[GGA-PBEsol] HfMoZrCN2 in Cmcm: volume = 11.3 Å³/atom
[HSE] ZrZnCuIn in F-43m: volume = 17.3 Å³/atom
[r²SCAN] Ge2HfO8Zr in #8: volume = 12.2 Å³/atom
[GGA-PBEsol] MnAg2AuS4 in I-42m: volume = 20.4 Å³/atom
[r2SCAN+rVV10] MgZrN2 in R-3m, -3% biaxial strain in the (0001) plane: volume = 10.8 Å³/atom
[r2SCAN+D3(BJ)-ATM] Ge2Sn4SiC in Amm2, +1.6% uniaxial strain along [100]: volume = 25.0 Å³/atom
[vdW-DF] Ta-W-Ru compound TaW2Ru in #216: volume = 16.5 Å³/atom
[HSEsol] LiSr2AgO4 (lithium strontium silver oxide) in #123, under uniaxial strain of +1.5% in the [001] direction: volume = 13.5 Å³/atom
[PET-OMat-S (machine-learned potential)] Hf4AgSnN2 (hafnium silver tin nitride) in #187: volume = 16.5 Å³/atom
[HSE] Y2ErAuZn2 in P-3m1 (remark: doubtful): volume = 22.9 Å³/atom
[DFT-LDA] CdPSb in #5, under uniaxial strain of +1.5% in the [100] direction: volume = 25.5 Å³/atom
[r²SCAN] Ag3As6C6Co in #162: volume = 23.9 Å³/atom
[vdW-DF3-opt2] Ti-Mo-Ni compound TiMoNi in #107: volume = 13.8 Å³/atom
[GGA-PBEsol] Ba-Ca-Cu compound BaCaCu in #107: volume = 31.7 Å³/atom
[DFT-LDA] Cl2I2K2Mg in #139: volume = 29.0 Å³/atom
[optPBE-vdW] LuCo2Ge2 (lutetium cobalt germanide) in #69: volume = 15.5 Å³/atom
[GGA-PBEsol] TiAs (titanium arsenide) in #194, under uniaxial strain of +3% in the [11-20] direction: volume = 17.0 Å³/atom
[BLYP] AsNbSi in #129: volume = 17.4 Å³/atom; vs lab value: volume = 16.04 Å³/atom (diffraction)
[TM] MnP-type PdSi, biaxial ε_∥ = -3%, (001) plane: volume = 14.1 Å³/atom; vs lab value: unstrained PdSi (Pnma): volume = 14.51 Å³/atom (diffraction)
[r²SCAN] In2GaTe3 (indium gallium telluride) in #164, biaxial ε_∥ = +1%, (0001) plane: volume = 28.9 Å³/atom
[PET-MAD-S 1.6 (machine-learned potential)] γ-CuI in F-43m: volume = 27.2 Å³/atom; vs lab value: volume = 29.08 Å³/atom (diffraction)
[GGA-PBEsol] tetragonal O3PbTi in #99: volume = 12.7 Å³/atom; vs lab value: volume = 12.68 Å³/atom (298 K, diffraction)
[GGA-PBEsol] BAs in R-3m: volume = 13.8 Å³/atom; vs lab value: BAs (F-43m): volume = 13.63 Å³/atom (diffraction)
[DFT-LDA] Sc4InN5 (scandium indium nitride) in #71: volume = 11.1 Å³/atom